Calculated properties

Q: What does DFT-PBEsol give for La3As2S (space group P-3m1)?
A: The bulk elastic modulus is 76 GPa.

Q: What does hybrid DFT (HSE06) give for Rb2BaSnI6 (space group R3)?
A: The calculated energy gap is 3.56 eV.

Q: What does PET-MAD-S 1.6 (machine-learned potential) give for LaAlH₆ (space group Fm3̄m)?
A: The softest optical mode frequency at q = 0 (negative if unstable) is -179.3 cm⁻¹.

Task: estimate the DFT (r2SCAN) result for Li₃Cl₂At (space group Imm2) (+2.4% biaxial (001) strain at constant perpendicular cell length).
Answer: average nearest-neighbour interatomic distance 2.486 Å, minimum first-shell distance around Li 2.398 Å and distance from Li to its farthest first-shell neighbor 2.465 Å

Q: What does hybrid DFT (HSE06) give for CuF3 (space group P6322)?
A: The average volume per atom is 11.0 A^3/atom.

Task: estimate the optPBE-vdW result for Ti₄Ta₄CrMo (space group P1̄).
Answer: DOS within ~0.4 eV of EF 1.331 states/eV per atom and Ti₂Ta₂Mo–Ti₂Ta₂Cr mixing energy (C2/m endmembers as reference) 5.502 meV atom⁻¹

Q: What does hybrid DFT (HSE06) give for La₂ZnSn (space group Pmm2)?
A: The ΔEf is -0.62 eV atom⁻¹.

Q: What does MEAM (force field) give for L12 MnNi3 (space group Pm-3m) (+2% uniaxial strain along [001], other dimensions held) (remark: without LO-TO splitting)?
A: The highest Γ-point phonon frequency is 307 cm⁻¹.

Task: estimate the DFT (r2SCAN) result for ordered PbS₀.₆Se₀.₄ (space group R3̄m) (-3% strain applied along the [0001] axis).
Answer: E_strain 3.939 meV atom⁻¹ and uniaxial stress σ (positive in tension) -1.477 GPa

Task: estimate the SevenNet-l3i5+D3(BJ) (machine-learned potential) result for CaZr₂TeO₈ (space group Cmmm) ((001) in-plane biaxial strain of -1.5%).
Answer: E_strain 5.317 meV atom⁻¹ and average of the two in-plane principal stresses (tension taken as positive) -4.385 GPa

Task: estimate the BEEF-vdW result for CaRhGe3 (space group I4mm).
Answer: ΔEf -0.50 eV atom⁻¹

Q: What does DFT-PBEsol give for RbCsPb₂As₂ (space group C2/m) (remark: doubtful: it relaxed to a cell whose proportions differ from the given one's by over 8%)?
A: The DOS within ~0.2 eV of EF is 0.053 states/eV per atom, the G_VRH is 12.84 GPa, the isotropic Young's modulus in the Voigt–Reuss–Hill (VRH) scheme is 32.90 GPa, the elastic stiffness coefficient c11 is 47.90 GPa, the elastic stiffness coefficient c12 is 15.15 GPa and the elastic stiffness coefficient c13 is 16.97 GPa.

Task: estimate the DFT-PBEsol result for Ca₂TiGeO₆ (space group Fm3̄m) (remark: doubtful).
Answer: hole effective mass (harmonic mean over directions) 1.058 m0

Q: What does r2SCAN+SOC give for Ba2AuIn3 (space group Cm) (+3% biaxial strain in the (001) plane)?
A: The DOS within ~0.2 eV of EF is 0.667 states/eV per atom, the E_strain is 11.16 meV atom⁻¹ and the average of the two in-plane principal stresses (tension taken as positive) is 1.843 GPa.

Task: estimate the HISS result for Sc₃HfZr₂Ni₆ (space group C2/m).
Answer: DOS within ~0.4 eV of EF 0.476 states/eV per atom

Q: What does DFT (r2SCAN) give for Cs2SeF2Cl4 (space group I4/mmm) (+2.25% uniaxial strain along [110], other dimensions held)?
A: The E_strain is 0.751 meV atom⁻¹ and the uniaxial stress σ (positive in tension) is 0.362 GPa.

Task: estimate the SevenNet-l3i5 (machine-learned potential) result for PdAuCu (space group I4mm).
Answer: G_VRH 35.77 GPa, isotropic Young's modulus in the Voigt–Reuss–Hill (VRH) scheme 99.27 GPa, elastic stiffness coefficient c11 181.5 GPa, elastic stiffness coefficient c12 126.3 GPa, elastic stiffness coefficient c13 140.1 GPa and elastic stiffness coefficient c33 152.7 GPa

Q: What does DFT-PBEsol give for Ga₂At₃ (space group I4₁/amd) (+1.5% biaxial (110) strain at constant perpendicular cell length) (remark: without LO-TO splitting)?
A: The highest Γ-point phonon frequency is 116 cm⁻¹.

Q: What does DFT (r2SCAN) give for In₃AlPAs₃ (space group R3m) (+1.5% strain applied along the [11̄00] axis) (remark: without LO-TO splitting)?
A: The highest Γ-point phonon frequency is 362 cm⁻¹.

Q: What does DFT-PBEsol give for BaSrCo3O5 (space group Amm2)?
A: The ΔEf is -1.58 eV atom⁻¹.

Q: What does DFT-PBEsol give for ZrTaRu (space group I4mm)?
A: The Debye characteristic temperature from elastic data is 357.6 K.

Experiment gives BP (F-43m) a band gap of 2.0 eV (300 K).
Q: What does r2SCANh give for wurtzite boron monophosphide?
A: The calculated energy gap is 1.71 eV.

Task: estimate the DFT (LDA) result for MgCdZn₂O₄ (space group I4̄m2).
Answer: bulk elastic modulus 188 GPa

Task: estimate the HSEsol result for NbGa (space group Cmcm) (-1.5% biaxial strain in the (010) plane).
Answer: calculated energy gap 0.00 eV

Q: What does PET-OMat-S (machine-learned potential) give for BeCd₄SSe₄ (space group R3m)?
A: The bulk elastic modulus is 49 GPa.

Task: estimate the hybrid DFT (HSE06) result for Pb₅SnSe₃Te₃ (space group P3m1) (remark: without LO-TO splitting).
Answer: highest Γ-point phonon frequency 144 cm⁻¹

Task: estimate the DFT-PBEsol result for Be₄IrIn (space group F4̄3m) (remark: without LO-TO splitting).
Answer: highest Γ-point phonon frequency 673 cm⁻¹

Task: estimate the PBEsol+D3(BJ) result for RbSrCaO₆I (space group R3).
Answer: average volume per atom 15.6 A^3/atom

Q: What does vdW-DF-cx give for KZn2AlS4 (space group I-42m)?
A: The electron band mass is 0.20 m0.

Task: estimate the hybrid DFT (HSE06) result for A15 V3Sb (space group Pm-3n).
Answer: ΔEf -0.36 eV atom⁻¹

Q: What does revTPSS give for Ir₂Si (space group P6̄2m)?
A: The calculated energy gap is 0.00 eV.

Q: What does DFT (r2SCAN) give for ZrCu₂SiGe (space group Cmcm)?
A: The average nearest-neighbor distance around Ge (CN = 5) is 2.387 Å.